DFT results

InGa₃N₄ [P4̄3m, #215] / vdW-DF2 / lowest optical phonon at the zone centre (negative if imaginary): 141.7 cm⁻¹
CsCl-type cesium auride [Pm3̄m, #221], +2.4% strain along the [001] axis, no transverse cell relaxation / GGA-PBE / computed band gap: 1.08 eV [observed: unstrained CsAu (Pm-3m): optical gap = 2.6 eV (optical absorption)]